Calculated properties

Task: estimate the r2SCAN+rVV10 result for NiMnSe₂ [No. 160].
Answer: volume per atom 21.5 A^3/atom

Task: estimate the r2SCAN+rVV10 result for Ca3Sb2 [I-4] (no spin).
Answer: volume per atom 31.4 A^3/atom

Task: estimate the r2SCAN result for Li₂LaCuAs₂ [No. 156].
Answer: volume per atom 18.2 A^3/atom

Q: What does r2SCAN give for Tl2CuPS4 [C2]?
A: The volume per atom is 24.8 A^3/atom.

Q: What does r2SCAN give for Sc2RhIr4AlB2 [Cmmm]?
A: The volume per atom is 13.3 A^3/atom.

Task: estimate the PBE result for MgBeSi₂C₃ [No. 194].
Answer: volume per atom 9.8 A^3/atom

Q: What does PBE give for LuNi₂Ge₂ [No. 139]?
A: The volume per atom is 15.9 A^3/atom.

Q: What does r2SCAN+U give for CoAl₃O₆ [No. 148]?
A: The volume per atom is 8.5 A^3/atom.

Q: What does r2SCAN give for LiV₄O₈ [No. 119]?
A: The volume per atom is 10.8 A^3/atom.

Q: What does r2SCAN give for Zr₅C₄O [No. 12]?
A: The volume per atom is 12.9 A^3/atom.

Task: estimate the PBE result for NaMnTiI₇ [No. 186].
Answer: volume per atom 58.4 A^3/atom

Task: estimate the r2SCAN result for Th₃SnN [No. 221].
Answer: volume per atom 24.9 A^3/atom

Task: estimate the r2SCAN+U result for LiVO2F2 [P21].
Answer: volume per atom 10.4 A^3/atom

Q: What does r2SCAN+U give for GaMoO3 [R32]?
A: The volume per atom is 10.8 A^3/atom.

Q: What does r2SCAN+rVV10 give for K₃Ba₂Pd₂Cl₁₁ [No. 139]?
A: The volume per atom is 26.3 A^3/atom.

Q: What does r2SCAN+rVV10 give for Rb₄BaAs₂ [No. 62]?
A: The volume per atom is 42.2 A^3/atom.

Q: What does r2SCAN give for CrMn3Sb4 [P2/m]?
A: The volume per atom is 21.7 A^3/atom.

Q: What does r2SCAN+D4 give for PtSeS [No. 19]?
A: The volume per atom is 21.7 A^3/atom.

Task: estimate the r2SCAN result for CrMoF6 [Fm-3m].
Answer: volume per atom 15.3 A^3/atom

Task: estimate the optB86b-vdW result for Nb2Se3S [P3m1].
Answer: volume per atom 20.9 A^3/atom

Task: estimate the r2SCAN+rVV10 result for CsVOF₃ [No. 99].
Answer: volume per atom 16.4 A^3/atom
When CsVOF3 (Pbam) is measured, the volume is 17.16 Å³/atom (150 K, diffraction).

Task: estimate the r2SCAN result for BiPd₂O₄ [No. 2].
Answer: volume per atom 12.9 A^3/atom

Q: What does r2SCAN give for Gd₂LuGaO₆ [No. 36]?
A: The volume per atom is 13.4 A^3/atom.

Q: What does r2SCAN give for ZnMn2O3 [Cmc21]?
A: The volume per atom is 12.6 A^3/atom.

Task: estimate the r2SCAN result for K₄CaMo₂S₆ [No. 5].
Answer: volume per atom 26.9 A^3/atom

Q: What does r2SCAN give for LiYbAs [No. 194]?
A: The volume per atom is 19.7 A^3/atom.

Q: What does r2SCAN give for Li₆Ga₂Pb [No. 164] (no spin)?
A: The volume per atom is 16.4 A^3/atom.

Task: estimate the r2SCAN result for Mg2CoNi3 [R-3m].
Answer: volume per atom 13.0 A^3/atom

Task: estimate the r2SCAN+rVV10 result for Ba(PF₆)₂ [No. 205].
Answer: volume per atom 13.7 A^3/atom

Q: What does r2SCAN give for BaNdMn₂O₆ [No. 123]?
A: The volume per atom is 11.7 A^3/atom.

Task: estimate the r2SCAN+U result for Mn3O5(OH) [Pmn21].
Answer: volume per atom 8.9 A^3/atom

Q: What does r2SCAN+rVV10 give for Tl3CdF5 [P4/nmm]?
A: The volume per atom is 18.8 A^3/atom.